DFT results

| Compound | Symmetry | Case | Functional | Result | lab value |
|---|---|---|---|---|---|
| Y$_2$Te$_5$ | No. 63 | - | r2SCAN+rVV10 | reflectance at 450 nm 35 %; reflectance at 550 nm 28 %; reflectance at 633 nm 53 %; reflectance at 650 nm 56 % | - |
| fcc nickel | - | - | r2SCAN | second-order elastic constant C$_{11}$ 311 GPa; second-order elastic constant C$_{12}$ 174 GPa; second-order elastic constant C$_{44}$ 147 GPa | C11 251 GPa (fcc, single crystal), C12 150 GPa (fcc, single crystal, 300 K), C44 123.5 GPa (10 MHz pulse-echo) |
| Ag$_2$HgCdF$_8$ | No. 22 | - | r2SCAN | Ag-projected spin moment magnitude from a calculation with spin-orbit coupling 0.57 μ_B; total m$_s$ (with SOC) 1.98 μB per formula unit | - |
| SrMgZn | P4/nmm | - | r2SCAN | unscreened Drude plasma frequency ħω_p 4.96 eV; unscreened plasma energy (minimum over polarisation directions) 2.66 eV; first (lowest) plasmon energy 10.30 eV; plasmonic quality factor −ε$_1$/ε$_2$ at 633 nm 1.1; solar absorptance of an opaque sample 28 %; VLT (10 nm film) 40 % | - |
| gillespite II (BaFeSi$_4$O$_{10}$) | - | - | r2SCAN+U | avg. Bader charge (Ba) 1.69 e; avg. Bader charge (Fe) 1.47 e; avg. Bader charge (Si) 3.35 e; avg. Bader charge (O) -1.65 e | - |
| cadmium metagermanate ilmenite | - | - | r2SCAN | EFG V$_{zz}$ (Cd) 3.40 ×10²¹ V/m²; quadrupole asymmetry parameter for cadmium 0.00; EFG V$_{zz}$ (Ge) 1.17 ×10²¹ V/m²; quadrupole asymmetry parameter for germanium 0.00; unsigned quadrupole coupling constant (QCC) of Ge 5.55 MHz; highest-frequency Ge NQR line 0.925 MHz | - |
| C$_5$H$_9$N$_9$O$_2$S | No. 2 | - | r2SCAN+rVV10 | calculated E$_g$ 2.6 eV | - |
| BaCu$_2$In$_5$ | No. 71 | - | r2SCAN | second-order elastic constant C$_{11}$ 88.9 GPa; second-order elastic constant C$_{12}$ 38.6 GPa; second-order elastic constant C$_{13}$ 29.7 GPa; second-order elastic constant C$_{22}$ 118 GPa; second-order elastic constant C$_{23}$ 33.3 GPa; second-order elastic constant C$_{33}$ 88.9 GPa | - |
| Tl$_2$AcPuO$_6$ | No. 12 | - | r2SCAN+U | ΔE$_f$ -2.3 eV per atom | - |
| C16H12N4O4Zn | C2/c | - | r2SCAN+rVV10 | calculated E$_g$ 3.2 eV | - |
| C$_5$H$_6$N$_2$O$_4$ | No. 2 | - | r2SCAN+rVV10 shifted to the HSE06 gap | long-wavelength limit of the optical refractive index n$_∞$ 1.65; electronic part of the relative permittivity (ε$_{el}$) 2.71; 589 nm refractive index 1.67; Δn(λ → ∞) 0.355; double refraction for 589 nm light 0.375; Abbe value 45 | - |
| YPd$_4$Sn | No. 12 | - | r2SCAN | unscreened Drude plasma frequency ħω_p 4.10 eV; unscreened plasma energy (minimum over polarisation directions) 3.75 eV; plasmonic quality factor −ε$_1$/ε$_2$ at 633 nm 0.23; solar absorptance of an opaque sample 42 %; VLT (10 nm film) 32 %; bandwidth of hyperbolic dispersion 0.00 eV | - |
| Rb$_2$NaNbS$_4$ | No. 2 | - | HSE06 | calculated E$_g$ 3.1 eV | - |
| HfPd$_9$Bi$_2$ | No. 123 | - | r2SCAN | ε$_2$^inter(0.5 eV) 38; ε$_2$^inter(0.75 eV) 44; ε$_2$^inter(1 eV) 36; ε$_2$^inter(1.25 eV) 32; ε$_2$^inter(1.5 eV) 28; ε$_2$^inter(2 eV) 33 | - |
| CdInPuCl$_6$ | No. 163 | - | r2SCAN+rVV10 | Cd–Cl nearest-neighbor distance 2.64 Å; Pu–Cl nearest-neighbor distance 2.73 Å; In–Cl nearest-neighbor distance 3.12 Å | - |
| strontium carbide (SrC$_2$) | No. 71 | - | r2SCAN | mean Bader atomic volume of strontium 18.8 Å³; mean Bader atomic volume of carbon 20.0 Å³ | - |
| Ba$_2$LaFeO$_6$ | No. 225 | - | HSE06 | calculated E$_g$ 2.7 eV | - |
| La$_2$Mg$_4$CuAu | No. 38 | - | r2SCAN | unscreened Drude plasma frequency ħω_p 3.46 eV; unscreened plasma energy (minimum over polarisation directions) 3.13 eV; first (lowest) plasmon energy 11.09 eV; plasmonic quality factor −ε$_1$/ε$_2$ at 633 nm 0.51; solar absorptance of an opaque sample 36 %; VLT (10 nm film) 23 % | - |
| Zr4Mn4Si7 | I4/mmm | - | r2SCAN | EFG V$_{zz}$ (Mn) -2.67 ×10²¹ V/m²; quadrupole asymmetry parameter for manganese 0.54; unsigned quadrupole coupling constant (QCC) of Mn 21.3 MHz; highest-frequency Mn NQR line 6.08 MHz | - |
| Mn$_3$F$_8$ | No. 9 | - | r2SCAN+U+rVV10 | second-order elastic constant C$_{44}$ 11.0 GPa; second-order elastic constant C$_{55}$ 11.9 GPa; second-order elastic constant C$_{66}$ 27.3 GPa; second-order elastic constant C$_{15}$ -0.4 GPa; second-order elastic constant C$_{25}$ -2.2 GPa; second-order elastic constant C$_{35}$ 1.2 GPa | - |
| Ca2SnIrO6 | P21/c | - | r2SCAN | largest sphere-integrated spin magnetic moment 0.45 μ_B; energy of the most stable non-altermagnetic spin configuration with respect to the most stable altermagnetic one -7.4 meV per magnetic atom | - |
| RuAsO4 | I41md | 99Ru Mössbauer spectrum | r2SCAN | Ru Mössbauer isomer shift with respect to ruthenium metal -0.45 mm/s; Ru quadrupole coupling constant -0.91 mm/s; EFG V$_{zz}$ (Ru) -11.7 ×10²¹ V/m²; quadrupole asymmetry parameter for ruthenium 0.74 | - |
| La2MnVS6 | P21/c | - | HSE06 | calculated E$_g$ 0.7 eV | - |
| HfZr$_2$Sb$_3$ | No. 63 | - | r2SCAN | Hf 5d orbital occupancy per atom 3.1; centroid of the occupied Hf 5d PDOS (E$_F$ = 0) -1.92 eV; Zr 4d orbital occupancy per atom 3.2; centroid of the occupied Zr 4d PDOS (E$_F$ = 0) -1.89 eV; Sb 5s orbital occupancy per atom 1.5; centroid of the occupied Sb 5s PDOS (E$_F$ = 0) -9.63 eV | - |
| Ba$_2$SiSe$_5$ | No. 8 | - | r2SCAN+rVV10 | ΔE$_f$ -1.4 eV per atom | - |
| Sr$_2$Pt$_2$Sn$_3$ | No. 12 | - | r2SCAN | second-order elastic constant C$_{11}$ 91.4 GPa; second-order elastic constant C$_{12}$ 48.6 GPa; second-order elastic constant C$_{13}$ 39.7 GPa; second-order elastic constant C$_{22}$ 117 GPa; second-order elastic constant C$_{23}$ 60.6 GPa; second-order elastic constant C$_{33}$ 88.3 GPa | - |
| V12CoGe3 | Pmmm | - | r2SCAN | V 3d orbital occupancy per atom 4.0; centroid of the occupied V 3d PDOS (E$_F$ = 0) -1.65 eV; Co 3d orbital occupancy per atom 7.8; centroid of the occupied Co 3d PDOS (E$_F$ = 0) -2.39 eV; Ge 4s orbital occupancy per atom 1.3; centroid of the occupied Ge 4s PDOS (E$_F$ = 0) -9.76 eV | - |
| MgNbNi$_2$ | No. 123 | - | r2SCAN | DOS at E$_F$ 0.60 per eV per atom | - |
| beta-copper pyroarsenate | - | - | r2SCAN | bulk modulus B$_0$ 85 GPa | - |
| PaHIBr | No. 160 | - | r2SCAN+rVV10 | total DOS at the Fermi energy calculated with SOC 0.05 per eV per atom | - |
| Zr$_3$TiF$_{15}$ | No. 15 | - | r2SCAN+U | magnetization 0.051 T | - |
| RbAg$_3$Te$_2$ | No. 12 | - | r2SCAN+rVV10 | Ag–Te nearest-neighbor distance 2.74 Å; Rb–Te nearest-neighbor distance 3.67 Å | - |